When rhombohedral V2Mn3Co (No. 166) is calculated with SCAN (remark: doubtful: it includes the strain energy of another functional's geometry), the heat of formation is 0.06 eV per atom.
When tetragonal PbCdTeSe (No. 123) is calculated with DFT (PBEsol), the heat of formation is -0.31 eV per atom.
When trigonal HfZrPtS6 (No. 156) is calculated with vdW-DF3-opt2, the heat of formation is -1.32 eV per atom.
We ran DFT (PBEsol) on MgPb3Sn2Se6 (P3m1) (+2% uniaxial strain along [11-20], other dimensions held) and found that its elastic strain energy is 2.835 meV per atom and its applied uniaxial stress (σ > 0 for tension) is 1.718 GPa.
We ran rVV10 on cytosine monohydrate (C4H7N3O2) and found that its heat of formation is -0.26 eV per atom.
When cubic PdAl2 (No. 225) (under 4 GPa pressure) is calculated with HSE06 hybrid DFT, the calculated band gap E_g is 0.00 eV.
We ran DFT (PBEsol) on orthorhombic MgIr2Al2 (No. 59) and found that its density of states within about 0.2 eV of the Fermi energy is 0.294 states/eV per atom, its shear modulus (VRH average) is 56.31 GPa, its modulus of elasticity (Hill average) is 149.9 GPa, its Poisson's ratio (Voigt–Reuss–Hill average) is 0.331, its speed of sound (longitudinal, polycrystalline) is 4.809 km s⁻¹ and its transverse sound velocity v_t of the polycrystalline aggregate is 2.418 km s⁻¹.
We ran DD-r2SCANH on ScOBr (C2/m) (on the lattice of ScOI) and found that its calculated E_g (direct) is 6.105 eV.
We ran DFT (PBEsol) on tetragonal Ti4NiRh (No. 123) and found that its density of states within about 0.2 eV of the Fermi energy is 0.680 states/eV per atom.
We ran HSE06 hybrid DFT on monoclinic Y5Rh2O12 (No. 12) (under 8 GPa pressure) and found that its highest spin moment of any atom is 0.816 μB.
We ran MVS on monoclinic C2H5F6N2Bi (No. 14) and found that its calculated E_g (direct) is 4.246 eV.
We ran r2SCAN meta-GGA on orthorhombic Zr2NbB4 (No. 71) (remark: doubtful: it includes the strain energy of another functional's geometry) and found that its heat of formation is -0.82 eV per atom.
In the lab, unstrained SiC (6H, P63mc) shows an electron mass of 0.61 m_e. When 6H-silicon carbide (+3.6% [11-20]/[1-100] shear strain) is calculated with r2SCAN meta-GGA, the electron effective mass is 0.47 mₑ.
We ran r2SCAN meta-GGA on hexagonal titanium aluminum carbide 312 (No. 194) (+1.5% [1-100]/[0001] shear strain) and found that its mean NN distance is 2.221 Å, its minimum distance from Al to its nearest neighbors is 2.865 Å and its d_max from Al to its first coordination shell is 3.069 Å.
We ran optB88-vdW on orthorhombic Hf3Ta3Si4 (No. 38) (at the lattice parameters of Ti3Ta3Si4) and found that its calculated band gap E_g is 0.00 eV.
When tetragonal La2CoNiCu2Si4 (No. 99) (ε_biax = +1.5% in the (110) plane) is calculated with PET-OMat-S (machine-learned potential), the mean atomic volume is 16.8 Å³ per atom.
When trigonal Cd5MgS5Te (No. 156) is calculated with DFT (PBEsol), the heat of formation is -0.68 eV per atom.
Experiment gives LiBiO2 (Ibam) a volume of 14.51 Å³/atom (diffraction). We ran MACE-MPA-0+D3(BJ) (machine-learned potential) on monoclinic LiBiO2 (No. 11) and found that its mean atomic volume is 15.0 Å³ per atom.
We ran DFT (PBEsol) on tetragonal BeGa2Te4 (No. 82) and found that its m_h* (harmonic average over directions) is 0.218 mₑ.
When orthorhombic Mg2MoO5 (No. 63) (under 15 GPa pressure) is calculated with DFT (PBEsol), the mean atomic volume is 10.7 Å³ per atom.
When tetragonal LuAgOSe (No. 129) is calculated with DFT (PBEsol) (remark: doubtful), the m_h* (harmonic average over directions) is 0.333 mₑ.
We ran r2SCAN meta-GGA on monoclinic K3AsP2 (No. 15) (+1.6% [100] uniaxial strain) (remark: doubtful) and found that its electron effective mass is 1.70 mₑ.
We ran MACE-MPA-0 (machine-learned potential) on trigonal Fe9Al2In (No. 164) and found that its compression modulus is 140 GPa.
We ran RPA@PBEsol on tetragonal Mn3Co4Ga (No. 123) (remark: doubtful: it includes the strain energy of another functional's geometry) and found that its heat of formation is -0.10 eV per atom.